Computed values

When Li2ThN2 in P-3m1, #164 is calculated with r²SCAN, the volume is 13.0 Å³ per atom. Measurements on Li2ThN2 (P-3) find a volume of 13.11 Å³/atom (diffraction).
We ran r²SCAN on Y4MgO4S3 in R-3m, #166 and found that its volume is 16.7 Å³ per atom.
When CsInBr4 in I-4, #82 is calculated with r²SCAN, the volume is 38.8 Å³ per atom.
We ran r²SCAN+rVV10 on Cs3W5S10F3 in P1, #1 and found that its volume is 22.3 Å³ per atom.
We ran r²SCAN on Ca3EuN2H2 in R-3m, #166 and found that its volume is 16.4 Å³ per atom.
We ran GGA-PBE on LiTi in Pm-3m (no spin) and found that its volume is 16.0 Å³ per atom.
When TlCu2Te2 in I4/mmm, #139 is calculated with r²SCAN+rVV10, the volume is 24.4 Å³ per atom.
When BaCuO2 (barium cuprate) in Cmcm, #63 is calculated with PBE+D3, the volume is 16.1 Å³ per atom.
When NaGdW2O8 (sodium gadolinium tungstate) in I-4, #82 is calculated with r²SCAN+U, the volume is 12.9 Å³ per atom.
We ran r²SCAN+rVV10 on Cs2RbAgI4 in I-42m, #121 and found that its volume is 43.0 Å³ per atom.
We ran r²SCAN on RbSn in P42/nmc and found that its volume is 44.4 Å³ per atom. In experiments on RbSn (I41/acd), the volume is 41.50 Å³/atom (295 K, diffraction).
When MnCuSb (copper manganese antimonide) in P4/nmm, #129 is calculated with r²SCAN, the volume is 17.9 Å³ per atom.
We ran r²SCAN+U on NaFeCl4 in P212121 and found that its volume is 26.3 Å³ per atom. In the lab, it shows a volume of 26.45 Å³/atom (diffraction).
We ran BEEF-vdW on SrNi2As2 in I4/mmm and found that its volume is 18.6 Å³ per atom.
When Y6Fe14Co8Al in Fm-3m, #225 is calculated with r²SCAN, the volume is 15.2 Å³ per atom.
When CaBe2N2 in P-3m1, #164 is calculated with HSE, the volume is 9.0 Å³ per atom. In experiments on CaBe2N2 (I4/mcm), the volume is 10.64 Å³/atom (diffraction).
We ran r²SCAN on LiCrSiO4 in Imma, #74 and found that its volume is 9.1 Å³ per atom.
We ran r²SCAN+rVV10 on K2PdCl4 (potassium tetrachloropalladate(II)) in C2/m, #12 and found that its volume is 27.4 Å³ per atom. As measured, K2PdCl4 (P4/mmm) has a volume of 28.77 Å³/atom (diffraction).
When polar orthorhombic hafnium oxide in Pca21, #29 is calculated with r²SCAN, the volume is 11.1 Å³ per atom. In experiments on HfO2 (P21/c), the volume is 11.53 Å³/atom (diffraction).
When TiTa2NbS2 in P4mm, #99 is calculated with r²SCAN+rVV10, the volume is 16.8 Å³ per atom.
We ran GGA-PBE on LaSn2 in I41/amd, #141 and found that its volume is 29.4 Å³ per atom.
When ZnPt2RhO6 in Cmmm is calculated with r²SCAN, the volume is 11.1 Å³ per atom.
When Ba2SrWO6 in Fm-3m, #225 is calculated with r²SCAN, the volume is 16.0 Å³ per atom.
When Mg2AsN3 in Cmc21 is calculated with r²SCAN, the volume is 12.0 Å³ per atom.
We ran r²SCAN on Y2Se3 (yttrium(III) selenide) in Fddd, #70 and found that its volume is 29.1 Å³ per atom.
When Nb3Fe in Pm-3n is calculated with GGA-PBE, the volume is 16.4 Å³ per atom.
When AlPO4·H2O in P1, #1 is calculated with r²SCAN, the volume is 10.9 Å³ per atom.
We ran r²SCAN on Ti3VC3N in Pm-3m, #221 and found that its volume is 9.6 Å³ per atom.
We ran GGA-PBE on beta-LiAsSe2 and found that its volume is 22.6 Å³ per atom. When it is measured, the volume is 21.74 Å³/atom (100 K, diffraction).
We ran r²SCAN on Zr2AlSi2 in Immm and found that its volume is 17.2 Å³ per atom.
When LiSmB4O8 in P21212, #18 is calculated with r²SCAN+rVV10, the volume is 10.3 Å³ per atom.
We ran r²SCAN+rVV10 on WSeS (tungsten sulfoselenide) in Pnma, #62 and found that its volume is 19.5 Å³ per atom.